DFT results

LDA+U gives orthorhombic NbOBr₃ (No. 39) (on the lattice of VOBr3) a computed minimum direct band gap of 1.526 eV.
DFT-HSE06 predicts that orthorhombic Mg₃P₂O₈ (No. 64) (+2% biaxial strain in the (001) plane) has a computed band gap of 6.9 eV.
DFT-PBEsol predicts that trigonal NiTi (No. 157) (+1% uniaxial strain along [0001]) has a mean atomic volume of 13 Å³ per atom. In experiments on unstrained NiTi (P21/m), the volume is 13.73 Å³/atom (diffraction).
rev-vdW-DF2 predicts that monoclinic AsOFCl₂ (No. 14) has a mean atomic volume of 23 Å³ per atom.
PBEsol+SOC gives UCo5Si3 (P4/mmm) (remark: doubtful) a computed band gap of 0.0 eV.
DFT-r2SCAN predicts that monoclinic Hf₂ZrO (No. 9) (-0.5% biaxial strain in the (001) plane) has a largest O–ligand distance in the first coordination shell of 2.269 Å and a strain along the (001) plane normal of 0.364 %.
DFT-HSE06 predicts that tetragonal Fe₆PtPdMn₂ (No. 99) (remark: doubtful) has a mean atomic volume of 14 Å³ per atom.
DFT-HSE06 gives rhombohedral BiOF (No. 166) a computed minimum direct band gap of 4.526 eV. Measurements on BiOF (P4/nmm) find a band gap of 3.93 eV (powder, diffuse reflectance).
DFT-HSE06 predicts that tetragonal BaCa₂AlO₄F (No. 140) has a calculated density of 4.502 g/cm³, a mean nearest-neighbour (NN) spacing of 2.090 Å, a length of lattice vector a of 6.653 Å, a unit-cell parameter c of 10.92 Å and a ⟨d⟩ from the Al site to its 4 NNs of 1.777 Å.
DFT-HSE06 gives tetragonal Sr₄Pb₃O₁₀ (No. 139) an enthalpy of formation of -1.8 eV atom⁻¹.
DFT-HSE06 predicts that orthorhombic In₂Al₂As₃Sb (No. 42) has a computed minimum direct band gap of 1.167 eV.
DFT-r2SCAN gives rhombohedral Sc₄PtNi₂Ge (No. 166) a C33 of 193.3 GPa, a C44 of 40.11 GPa, a νH of 0.345, an isotropic aggregate VP of 5.001 km/s, a transverse elastic wave velocity in the polycrystal of 2.431 km/s and a θD from elastic constants of 316.9 K.
DFT-HSE06 gives monoclinic CaFeCl₅ (No. 15) (remark: not the ground state) a computed band gap of 2.3 eV.
DFT-r2SCAN gives SnSe (I4/m) (+1.6% biaxial strain in the (001) plane, other dimensions held) a directionally averaged hole effective mass (harmonic mean) of 0.768 m_e. Experimentally, unstrained SnSe (orthorhombic, distorted NaCl, Pnma) has a hole mass of 0.15 m_e.
DFT-r2SCAN predicts that Ga6Al2N5Sb3 (R3m) has a calculated density of 5.513 g/cm³, a mean nearest-neighbour (NN) spacing of 2.073 Å, a length of lattice vector a of 3.165 Å, a unit-cell parameter c of 94.54 Å and a ⟨d⟩ from the N site to its 4 NNs of 1.946 Å.
BEEF-vdW gives LaPt (P63/mmc) a near-Fermi-level density of states (DOS, window half-width ≈ 0.2 eV) of 0.572 states/eV per atom and an average Fermi velocity of 4.919 10⁵ m/s.